Crystal; Symmetry; System; measured; Method; Remark; Result
TaPtZn2; #99; W_Ta defect, 1 in every 8 substituted; -; rev-vdW-DF2; doubtful: it includes the strain energy of another functional's geometry; energy of substitution 0.67 eV
HfTi4MoSi4; #83; -; -; vdW-DF-C09; -; density of states within about 0.4 eV of the Fermi energy 0.520 states/eV per atom
SrCuNiF6; C2; -; -; r2SCAN meta-GGA; -; magnetization M 0.33 μB per atom
Cu2TiTe3; #11; -; Cu2TiTe3 (C2/m): volume 22.98 Å³/atom (diffraction); rVV10; -; volume per atom 24.9 Å³/atom
Y6GaAs2(10-10); #189; 13.6 Å thick film; -; GGA-PBEsol; -; E_vac − E_F 2.96 eV
Sc3Ag3Te4Se2; C2/m; -; -; SCAN+rVV10; -; volume per atom 24.4 Å³/atom
Hf5Te4; I4/m; (110) surface, 22.5 Å film; -; HSE06 hybrid DFT; doubtful: it includes the strain energy of another functional's geometry; surface energy 0.53 J m-2
β-mercury tetraborate; -; Ga_Hg defect, 1 in every 4 substituted; -; r²SCAN+D4; -; energy of substitution -1.26 eV